Simulation summary

| crystal | symmetry | system | functional | remark | result | lab value |
|---|---|---|---|---|---|---|
| ordered HgS₀.₄Se₀.₄Te₀.₂ | R3m, no. 160 | - | PET-OMat-S (machine-learned potential) | - | volume 30.4 Å³ per atom | - |
| intermetallic LiV₈Ag₃ | P4/mmm, no. 123 | - | GGA-PBE | - | net magnetic moment μ 0.00 Bohr magnetons per atom | - |
| Sc2CuSiN4 | P-6m2 | - | GGA-PBE | - | N(E) within ~0.2 eV of E_F 0.499 states/eV per atom | - |
| PtCuAl3 | P3m1 | -1% biaxial strain in the (0001) plane | GGA-PBE | without LO-TO splitting | highest Γ-point phonon frequency 358 cm^-1 | - |
| α′-Ga₂S₃ | Cc, no. 9 | - | PBE0@PBE | - | computed E_g^dir 3.463 eV | band gap = 3.05 eV (monoclinic, single crystal, 300 K, thermoreflectance) |
| mercury manganese sulfide HgMnS₂ | Cm, no. 8 | ε_biax = -0.8% in the (001) plane | MACE-MPA-0 (machine-learned potential) | - | volume 24.5 Å³ per atom | - |
| magnesium iridium oxide MgIr₂O₄ | Fd3̄m, no. 227 | +3% equibiaxial strain in (001), other strain components zero | GGA-PBEsol | - | average nearest-neighbor distance 2.095 Å; shortest O nearest-neighbour distance 2.091 Å; longest O bond length in the first coordination shell 2.121 Å | - |
| ordered In₀.₇₅Ga₀.₂₅Se | I422, no. 97 | +2.4% equibiaxial strain in (110), other strain components zero | GGA-PBEsol | - | average nearest-neighbor distance 2.809 Å; shortest Se nearest-neighbour distance 2.628 Å; longest Se bond length in the first coordination shell 2.634 Å | - |
| intermetallic CoAgCu₃ | I4mm, no. 107 | ε_biax = +1.6% in the (001) plane | GGA-PBEsol | - | strain perpendicular to the (001) plane -2.553 % | - |
| Ta5NbN6 | Imm2 | - | PET-OMat-S (machine-learned potential) | - | bulk modulus 310 GPa | - |
| GaAl₂AsSb₂ | P3m1, no. 156 | - | GGA-PBE | - | unit-cell parameter a 4.282 Å; lattice parameter c 10.51 Å; ρ 4.397 g/cm^3; average nearest-neighbor distance 2.590 Å | - |
| monoclinic HfO2 | P21/c | +4.5% biaxial strain in the (001) plane | GGA-PBEsol | - | volume 11.9 Å³ per atom | unstrained HfO2 (P21/c): volume = 11.53 Å³/atom (diffraction) |
| moganite (SiO₂) | - | ε_[001] = -1%, uniaxial | GGA-PBEsol | - | m_e* 0.50 m₀ | SiO2 (amorphous): electron mass = 0.5 m_e (film, tunnelling effective mass, thermally grown thin oxide, Fowler-Nordheim tunnelling) |
| ordered Sb₂Te₁.₅Se₁.₅ | Cm, no. 8 | ε_biax = -1.5% in the (001) plane | LDA | - | unit-cell parameter a 19.13 Å; lattice constant b 4.067 Å; lattice parameter c 7.210 Å; ρ 6.606 g/cm^3; average nearest-neighbor distance 2.869 Å; shortest Te nearest-neighbour distance 2.951 Å | - |
| lead aluminum tantalum oxide Pb₂AlTaO₆ | P4/mmm, no. 123 | - | GGA-PBEsol | - | directional harmonic mean hole mass ⟨1/m_h*⟩⁻¹ 0.477 m₀ | - |
| vanadium cobalt silicide VCoSi | F4̄3m, no. 216 | -3% equibiaxial strain in (001), other strain components zero | r²SCAN | - | computed E_g^dir 1.153 eV | - |
| platinum zinc silicide Pt₆ZnSi | P4/mmm, no. 123 | - | GGA-PBE | - | formation energy from the elements -0.35 eV atom⁻¹ | - |
| strontium zirconium lead oxide Sr₂ZrPbO₆ | P4/mmm, no. 123 | in the unit cell of Ba₂ZrPbO₆ | MACE-MPA-0 (machine-learned potential) | - | bulk modulus 106 GPa | - |
| PbMgFeH6 | F-43m | at 16 GPa | MACE-MPA-0 (machine-learned potential) | - | volume 7.6 Å³ per atom | - |
| lanthanum scandium tantalum oxide LaScTa₂O₈ | Cm, no. 8 | - | MACE-MPA-0 (machine-learned potential) | - | formation energy from the elements -3.33 eV atom⁻¹ | - |
| MgSiN₂ | R3m, no. 160 | - | PBE+D3 | - | volume 11.0 Å³ per atom | - |
| indium niobium sulfide InNbS₄ | I4̄, no. 82 | - | B3LYP | - | computed E_g^dir 2.495 eV | - |
| Zr5Bi3As | P63/mcm | - | LAK | - | volume 23.6 Å³ per atom | - |
| intermetallic Ba₅Bi₃ | P6₃/mcm, no. 193 | under uniaxial strain of +2% in the [11̄00] direction, other dimensions fixed | GGA-PBEsol | - | average nearest-neighbor distance 3.556 Å; shortest Bi nearest-neighbour distance 3.498 Å; longest Bi bond length in the first coordination shell 4.523 Å | - |